Calculated properties

crystal & space group & system & functional & remark & result & experiment \\
\hline
Au1 Sb2 Sn1 & Cmmm & - & WC & - & density of states within about 0.2 eV of the Fermi energy 0.465 states/eV per atom; mean Fermi speed 9.163 10⁵ m/s & - \\
MnP-type PdSi & - & - & r²SCAN & - & lattice constant a 5.608 angstrom; b-axis length 3.435 angstrom; c-axis length 6.129 angstrom; theoretical density 7.568 g/cm3; mean nearest-neighbour distance 2.439 angstrom; separation of the closest pair of atoms 2.439 angstrom & a = 5.617, b = 3.391, c = 6.153 Å (diffraction, on the paper's own axes), density 7.693 g/cm³ (MnP type, X-ray density) \\
Cr1 Mo1 & - & (110) film, ca. 10 Å thick & r²SCAN & - & density of states within about 0.2 eV of the Fermi energy 0.854 states/eV per atom & - \\
Cl1 H2 O2 Yb1 & P2$_1$/m & - & GGA-PBEsol & - & density of states within about 0.4 eV of the Fermi energy 2.614 states/eV per atom & - \\
Cr3Si-type Mo$_3$Sn & - & $\mathrm{Mn_{Mo}}$ center, 1 out of 24 & r²SCAN & - & lattice constant a 5.091 angstrom; average bond length at the dopant site (14 nearest neighbors) 2.958 angstrom; relative change in mean atomic volume -0.141 % & - \\
Au2 Ga1 Mn1 & Fm-3m & $\mathrm{Mn_{Au}}^{×}$ center, simulation box of 32 atoms & r²SCAN & - & avg. 1NN radial relaxation around the defect (+ outward, − inward) 0.080 angstrom; greatest distance moved by any host atom 0.200 angstrom & - \\
Mo3 Nb2(100) surface & C2/m & 19.4 Å slab & r²SCAN & - & density of states within about 0.2 eV of the Fermi energy 0.620 states/eV per atom & - \\
Pd1 Pt2(110) surface & I4/mmm & 7.8 Å slab & HSE & - & work function Φ 5.5 eV & - \\
Be1 Mg1 Te3 Zn1(11-20) surface & P3m1 & 8.5 Å slab & MS0 & - & E$_{vac}$ − E$_{VBM}$ 5.7 eV & - \\
As3 Co1 Ir4 La2 & P-4m2 & $\mathrm{Va_{Ir}}^{×}$ center (site 1 of 3), simulation box of 30 atoms & r2SCAN+rVV10 & - & density of states within about 0.4 eV of the Fermi energy 0.445 states/eV per atom; spin polarization ratio near the Fermi energy -13.95 %; total spin magnetic moment of the cell 7.631 μB; largest atomic spin magnetic moment 2.161 μB & - \\
ordered Rb$_{0.5}$K$_{1.5}$NaAs & P3m1 & $\mathrm{Va_{Rb}}^{×}$ center, 32-atom cell, μ$_i$ = μ$_i$(pure element) & PET-OMat-S (machine-learned potential) & - & E$_{form}$ 0.6 eV & - \\
rock-salt YSb & Fm-3m & (001) surface, 12.2 Å film & GGA-PBEsol & - & calculated band-gap energy 0.0 eV & - \\
Ca1 La2 Pt2 & P4/mbm & - & vdW-DF-cx & - & density of states within about 0.2 eV of the Fermi energy 0.811 states/eV per atom & - \\
In2AlP3 & Cmc21 & (010) surface, 10.5 Å film & HSE12s & - & electron affinity 3.7 eV & - \\
ordered SnS$_{1.2}$Se$_{0.8}$ & P-3m1 & $\mathrm{S_{i}}^{×}$ center, 45-atom cell, μ$_i$ = μ$_i$(pure element) & r2SCAN+D3(BJ)+SOC & doubtful: it includes the strain energy of another functional's geometry & E$_{form}$ 1.1 eV & - \\
zero-dimensional perovskite Cs4PbBr6 & R-3c & Bi substituting for Pb, 1 in 4 & PBEsol+D3 & - & calculated widest gap in the density of states around E$_F$ 2.743 eV; calculated electronic gap between occupied and empty levels 0.000 eV & undoped Cs4PbBr6 (R-3c): optical gap 3.94 eV (single crystal, 295 K, optical absorption) \\